Simulation summary

Q: What does PBEsol ΔSCF, scaled to measurement give for NaYSi2N4 (I-4)?
A: The position of the lowest-energy 4f-5d absorption band of trivalent cerium is 3.01 eV and the Ce³⁺ 5d–4f emission energy is 2.87 eV.